* LiYAuGa (space group F-43m): DFT-PBEsol (remark: without LO-TO splitting) highest Γ-point phonon frequency 326 cm^-1
* Ga2Ag2S3Te (space group #5), ε_biax = -0.75% in the (010) plane: DFT-PBEsol (remark: without LO-TO splitting) highest Γ-point phonon frequency 340 cm^-1
* EuAg3Ga (space group I4mm): DFT-r2SCAN (remark: without LO-TO splitting) highest Γ-point phonon frequency 191 cm^-1
* niobium arsenide (space group #129): PET-MAD-S 1.6 (machine-learned potential) (remark: without LO-TO splitting) highest Γ-point phonon frequency 216 cm^-1; vs measured: NbAs (non-centrosymmetric body-centred tetragonal (NbAs type), I41md): highest zone-centre phonon = 268.2 cm⁻¹ (single crystal, 300 K, polarized micro-Raman)
* CuSrAsF (space group #129), under +2.25% shear between [100] and [001]: DFT-PBEsol (remark: without LO-TO splitting) highest Γ-point phonon frequency 289 cm^-1
* AlSc2Y2N5 (space group #160), -2% uniaxial deformation along [1-100]: DFT-r2SCAN (remark: without LO-TO splitting) highest Γ-point phonon frequency 677 cm^-1
* Y6PO12 (space group #148): DFT-HSE06 (remark: without LO-TO splitting) highest Γ-point phonon frequency 710 cm^-1
* FeNb5 (space group #65): DFT-HSE06 (remark: without LO-TO splitting) highest Γ-point phonon frequency 249 cm^-1
* Cd3HgS4 (space group P3m1): DFT-r2SCAN (remark: without LO-TO splitting) highest Γ-point phonon frequency 293 cm^-1
* RaP2O6 (space group #162): DFT-PBEsol (remark: without LO-TO splitting) highest Γ-point phonon frequency 891 cm^-1
* ZnAu2Sr2Si5 (space group #38), +1% uniaxial deformation along [100]: DFT-r2SCAN (remark: without LO-TO splitting) highest Γ-point phonon frequency 351 cm^-1
* AlGa2InAs4 (space group #25), ε_biax = +1.6% in the (100) plane: DFT-r2SCAN (remark: without LO-TO splitting) highest Γ-point phonon frequency 365 cm^-1
* Zr3Ag (space group #139): DFT-r2SCAN (remark: without LO-TO splitting) highest Γ-point phonon frequency 188 cm^-1
* CdHgZn2S4 (space group P-42m), +5.4% shear strain between [110] and [001]: SOGGA (remark: without LO-TO splitting) highest Γ-point phonon frequency 307 cm^-1
* Pd2B (space group #58), -1% uniaxial deformation along [001]: DFT-r2SCAN (remark: without LO-TO splitting) highest Γ-point phonon frequency 578 cm^-1
* ZnCdBe2Te4 (space group #156): HISS+SOC (remark: without LO-TO splitting) highest Γ-point phonon frequency 495 cm^-1